Within PET-MAD-S 1.6 (machine-learned potential), TaHf (space group Cm) is found to have a mean atomic volume of 20.1 Å³ per atom.
Experiment gives VO2 (P21/c) a volume of 9.84 Å³/atom (diffraction). VO2 (space group I41/amd) was studied in CHGNet 0.3.0 (machine-learned potential), where its mean atomic volume equals 11.4 Å³ per atom.
Within DFT (PBEsol), PbSi2N4 (space group P21/m) is found to have a mean atomic volume of 13.0 Å³ per atom.
Within SevenNet-l3i5 (machine-learned potential), Cu₆PtRh (space group P-6m2) (+2% (10-10) biaxial strain) is found to have a mean atomic volume of 12.9 Å³ per atom.
Within rev-vdW-DF2, Ge2In2O5 (space group P-3m1) is found to have a mean atomic volume of 13.6 Å³ per atom.
Within r2SCAN meta-GGA, AlCu₆Ge (space group Pmm2) (+1% (100) biaxial strain) is found to have a mean atomic volume of 12.4 Å³ per atom.
Within DFT (PBEsol), ZrSi3CGe3 (space group Pmm2) is found to have a mean atomic volume of 19.4 Å³ per atom.
Within MACE-MPA-0 (machine-learned potential), Mg2SnO4 (space group Pbam) is found to have a mean atomic volume of 11.5 Å³ per atom.
VNbO₅ (space group Cc) (+4.5% [001] uniaxial strain) was studied in PET-OMat-S (machine-learned potential), where its mean atomic volume equals 12.2 Å³ per atom.
Al₈Cu₄Y (space group I4/mmm) (+1.5% (001) biaxial strain) was studied in PET-OMAD-S (machine-learned potential), where its mean atomic volume equals 15.2 Å³ per atom.
Within MACE-MPA-0 (machine-learned potential), In₂TeS (space group Ima2) (-1% [100] uniaxial strain) (remark: doubtful: it relaxed to a cell whose proportions differ from the given one's by over 8%) is found to have a mean atomic volume of 32.0 Å³ per atom.
Within r2SCAN+rVV10, InB2N3 (space group Fmm2) is found to have a mean atomic volume of 10.8 Å³ per atom.
Within DFT (PBEsol), Li2IrO3 (space group C2/m) (+3% uniaxial strain along [001]) is found to have a mean atomic volume of 12.9 Å³ per atom.
Within DFT (PBE), WSnO₅ (space group Pmn2₁) (-3% [100] uniaxial strain) is found to have a mean atomic volume of 14.4 Å³ per atom.
Within EAM (force field), CoPd2Ni (space group Cmmm) is found to have a mean atomic volume of 13.2 Å³ per atom.
Within DFT (PBEsol), Sc₃BBi (space group Pm-3m) is found to have a mean atomic volume of 19.9 Å³ per atom.
Within DFT (PBE), Pt₃Fe₃ScP₄ (space group Amm2) (spin polarization neglected) is found to have a mean atomic volume of 13.4 Å³ per atom.
Within MACE-MPA-0 (machine-learned potential), InNa₅Ge₂ (space group P2₁/m) is found to have a mean atomic volume of 28.4 Å³ per atom.
Within DFT (PBE), Pt₂GeSi (space group Pmc2₁) (-1.5% [010] uniaxial strain) is found to have a mean atomic volume of 16.1 Å³ per atom.
As measured, Ni2In (P63/mmc) has a volume of 13.56 Å³/atom (diffraction). Within DFT (PBEsol), hexagonal Ni2In (space group P63/mmc) is found to have a mean atomic volume of 13.7 Å³ per atom.
In the lab, SiO2 (P41212) shows a volume of 14.27 Å³/atom (diffraction). Within r2SCAN meta-GGA, alpha-cristobalite silicon dioxide (space group P4₁2₁2) (remark: doubtful) is found to have a mean atomic volume of 14.4 Å³ per atom.
Al₆Cu₃Pt (space group Pm) (-1% [001] uniaxial strain) was studied in DFT (PBEsol), where its mean atomic volume equals 14.9 Å³ per atom.
Ru₃WO₈ (space group R-3) was studied in DFT (PBEsol), where its mean atomic volume equals 9.6 Å³ per atom.
Within DFT (PBE), CoPdB (space group Fdd2) is found to have a mean atomic volume of 10.8 Å³ per atom.